Calculated properties

Crystal & Space group & System & Functional & Remark & Result & measured \\
\hline
NiAs2 & - & (111)-cut slab, t ≈ 10 Å, outermost As atoms replaced with Bi & PBEsol & - & average nearest-neighbor distance ⟨d_NN⟩ 2.509 angstrom; vertical distance between the top and bottom atoms 9.283 angstrom; nearest-neighbour separation between a substitutional atom and the host film 2.746 angstrom & - \\
Re3Co & P63/mmc & (10-10) surface, 9.2 Å film & PBEsol & - & D(E) averaged from about 0.2 eV below to about 0.2 eV above E_F 0.856 states/eV per atom & - \\
FeNiB2 & Amm2 & - & PBE & - & enthalpy of formation -0.33 eV/atom & - \\
KNaHCl & I-4m2 & - & PBEsol & doubtful: the cell and its end members may not have kept one structure & excess enthalpy over a mechanical mixture of P4/mmm NaKCl2 and P4/mmm NaKH2 28.25 meV atom⁻¹ & - \\
w-AlN & - & (11-20) face, 9.4 Å thick film & PBEsol & doubtful: it includes the strain energy of another functional's geometry & specific surface energy 2.39 J m⁻² & - \\
TaHfS2Te2 & - & 2D slab & PBE & - & theoretical E_gap 0.00 eV & - \\
bcc W & - & (311) face, 4.8 Å thick film & PBE & - & average nearest-neighbor distance ⟨d_NN⟩ 2.485 angstrom; film thickness measured between the outermost atomic centers 3.609 angstrom; minimum nearest-neighbour distance 2.452 angstrom & - \\
hexagonal LiO & P63/mmc & - & PET-OMAD-S (machine-learned potential) & - & V/N 8.0 Å³/atom & volume 8.37 Å³/atom (diffraction) \\
AgSe & F-43m & neutral antisite Ag on the Se sublattice, 32 atoms/cell & r2SCAN & - & D(E) averaged from about 0.4 eV below to about 0.4 eV above E_F 0.726 states/eV per atom & - \\
chalcopyrite MgSiN2 & - & Al atom occupying a Si lattice site, 12.5% Al-doped & HSE06 & - & theoretical maximum gap around the Fermi energy 4.425 eV; theoretical ε(lowest unoccupied) − ε(highest occupied) 0.142 eV; max. atomic spin moment m_s 0.105 Bohr magnetons & undoped MgSiN2 (wurtzite-type superstructure, orthorhombic, Pna21): band gap 5.6 eV (powder, X-ray absorption and emission spectroscopy) \\
ordered AlP0.75As0.25 & R3m & - & PBE & - & incompressibility 79 GPa & - \\
hexagonal-diamond Ge & P63/mmc & - & rSCAN & - & V/N 23.0 Å³/atom & Ge (Fd-3m): volume 22.63 Å³/atom (298 K, diffraction) \\
YAl3F12 & Im-3m & - & PBE & - & enthalpy of formation -3.66 eV/atom & - \\
Co3Se4 & C2/m & (001) surface, 5.4 Å film & PBE & - & net spin moment 0.19 μB/atom & - \\
TiSiO4 & Pmn21 & - & PBEsol & - & hole effective mass (harmonic mean over directions) 1.719 m₀ & - \\
ordered Hf0.5Zr0.5N & P-6m2 & C atom occupying a N lattice site, 12.5% C-doped & PBE & - & D(E) averaged from about 0.4 eV below to about 0.4 eV above E_F 0.251 states/eV per atom & - \\